Simulation summary

When tetragonal ordered Ag₂Te₀.₅S₂.₅ (space group I4/m) (at 2.5 GPa) is calculated with HSE06, the average DOS within approximately ±0.2 eV of the Fermi level is 0.390 states/eV per atom. When tetragonal Cr₂Ru₃Al (space group P4/mmm) is calculated with BEEF-vdW, the average DOS within approximately ±0.2 eV of the Fermi level is 0.882 states/eV per atom, the DOS spin polarization near E_F is 70.95 %, the maximum local spin moment is 1.570 μ_B, the magnetocrystalline anisotropy energy (MAE, easy axis positive) is 0.018 meV/atom, the MAE per unit volume (positive for easy-axis anisotropy) is 0.229 MJ/m³ and the orbital magnetic moment of the most magnetic element is 0.020 μ_B. When tetragonal ZrRuIr₂ (space group P4/mmm) is calculated with vdW-DF3-opt2, the average DOS within approximately ±0.2 eV of the Fermi level is 1.057 states/eV per atom and the average Fermi velocity is 4.285 10⁵ m/s. We ran LDA on tetragonal RhCuSn₃ (space group I4mm) and found that its average DOS within approximately ±0.2 eV of the Fermi level is 0.600 states/eV per atom. We ran MS0 on HfTaCoSi2 (space group I-4m2) and found that its average DOS within approximately ±0.2 eV of the Fermi level is 0.457 states/eV per atom, its DOS spin polarization near E_F is -0.45 % and its maximum local spin moment is 1.428 μ_B. When trigonal CrNb₂CN₂ (space group P3̄m1) is calculated with r²SCAN, the average DOS within approximately ±0.2 eV of the Fermi level is 0.273 states/eV per atom, the DOS spin polarization near E_F is -4.40 % and the maximum local spin moment is 2.833 μ_B. When Ba2WAlO6 (space group Fm-3m) is calculated with LDA, the average DOS within approximately ±0.2 eV of the Fermi level is 0.445 states/eV per atom. When trigonal MgIn₂S₃ (space group P3̄m1) is calculated with PBEsol+U, the average DOS within approximately ±0.2 eV of the Fermi level is 0.373 states/eV per atom. We ran r²SCAN on tetragonal YHg₂Ga₂ (space group I4/mmm) and found that its average DOS within approximately ±0.2 eV of the Fermi level is 0.192 states/eV per atom. We ran GGA-PBEsol on orthorhombic LaY₂RhPd₂Ge₃ (space group Amm2) and found that its average DOS within approximately ±0.2 eV of the Fermi level is 0.445 states/eV per atom. We ran r²SCAN on high-temperature tetragonal La₂NiO₄ and found that its average DOS within approximately ±0.2 eV of the Fermi level is 0.035 states/eV per atom, its DOS spin polarization near E_F is 38.32 % and its maximum local spin moment is 1.658 μ_B. In the lab, La2NiO4 (P42/ncm) shows an ordered moment of 1.7 μB (for Ni, roughly). We ran GGA-PBEsol on L21 MnPd₂In and found that its average DOS within approximately ±0.2 eV of the Fermi level is 0.474 states/eV per atom, its average Fermi velocity is 7.042 10⁵ m/s, its DOS spin polarization near E_F is -22.24 %, its maximum local spin moment is 3.867 μ_B, its magnetocrystalline anisotropy energy (MAE, easy axis positive) is 0.000 meV/atom and its MAE per unit volume (positive for easy-axis anisotropy) is 0.000 MJ/m³. Measurements on MnPd2In (Fm-3m) find an ordered moment of 4.3 μB (powder, for Mn, neutron diffraction).